We ran r2SCAN+D3(BJ) on rhombohedral SiSbTe₃ [#148] and found that its mean atomic volume is 32.4 Å3/atom.

We ran LDA on trigonal GaAl$_{3}$N$_{2}$As$_{2}$ [P3m1] and found that its mean atomic volume is 15.9 Å3/atom.

When cubic Na$_{2}$InPb intermetallic [F$\bar{4}$3m] is calculated with GGA-PBEsol, the mean atomic volume is 26.8 Å3/atom.

We ran r2SCAN+D3(BJ)-ATM+SOC on orthorhombic lanthanum scandium indium nitride LaScIn$_{2}$N$_{4}$ [Cmmm] and found that its mean atomic volume is 13.7 Å3/atom.

We ran HSE on SrHgIn2Ge [I4mm] (-0.8% biaxial strain in the (110) plane) and found that its mean atomic volume is 26.7 Å3/atom.

We ran GFN1-xTB (tight binding) on tetragonal Al$_{6}$As$_{5}$Sb [P$\bar{4}$m2] (at 1 GPa) and found that its mean atomic volume is 22.0 Å3/atom.

We ran EAM (force field) on Zr8Pt2AgAu [I4/mmm] (-1.6% biaxial strain in the (100) plane) and found that its mean atomic volume is 21.1 Å3/atom.

When Y2Ir2In [Immm] is calculated with PET-OMAD-S (machine-learned potential), the mean atomic volume is 21.0 Å3/atom.

We ran PBE0 on Be2Zn3S2Se3 [R3m] and found that its mean atomic volume is 19.4 Å3/atom.

As measured, TiCu2Al (Fm-3m) has a volume of 13.66 Å³/atom (diffraction). When TiCu2Al [P4mm] is calculated with GGA-PBEsol, the mean atomic volume is 13.4 Å3/atom.

We ran r²SCAN on tetragonal magnesium zinc oxide MgZn$_{3}$O$_{4}$ [P$\bar{4}$m2] and found that its mean atomic volume is 11.8 Å3/atom.

When Mg2RuIn3 [R-3m] is calculated with GGA-PBEsol, the mean atomic volume is 20.7 Å3/atom.

We ran optB88-vdW on tetragonal In$_{2}$PSb [I$\bar{4}$2d] and found that its mean atomic volume is 31.5 Å3/atom.

When InCu2Sn4 [R-3m] is calculated with r2SCAN+SOC, the mean atomic volume is 22.9 Å3/atom.

We ran r²SCAN on orthorhombic cesium bismuth fluoride CsBi$_{2}$F$_{7}$ [Cmmm] (at 5 GPa) and found that its mean atomic volume is 18.1 Å3/atom.

We ran MACE-MPA-0 (machine-learned potential) on tetragonal AcCuOTe [P4/nmm] (biaxially strained by +1% in the (001) plane) and found that its mean atomic volume is 22.1 Å3/atom.

We ran HISS on hexagonal VPdNi intermetallic [P$\bar{6}$m2] and found that its mean atomic volume is 12.7 Å3/atom.

When cubic iron osmium rhodium germanide FeOsRhGe [F$\bar{4}$3m] is calculated with SevenNet-0 (machine-learned potential), the mean atomic volume is 13.9 Å3/atom.

We ran SevenNet-0 (machine-learned potential) on tetragonal BaScGeF [P4/nmm] (biaxially strained by +1% in the (110) plane) and found that its mean atomic volume is 25.4 Å3/atom.

When K2NaAu3C6 [C2/m] is calculated with GGA-PBEsol, the mean atomic volume is 21.5 Å3/atom.

When hexagonal strontium zinc oxysulfide [P6$_{3}$mc] is calculated with GGA-PBEsol, the mean atomic volume is 18.8 Å3/atom.

We ran optB86b-vdW on Sn2PtSSe5 [P3m1] (at 2 GPa) and found that its mean atomic volume is 22.5 Å3/atom.

When CuNi3 [Fmmm] is calculated with r2SCAN+rVV10, the mean atomic volume is 10.6 Å3/atom.

We ran optB88-vdW on orthorhombic ZnCdAt$_{4}$ [P222$_{1}$] and found that its mean atomic volume is 42.2 Å3/atom.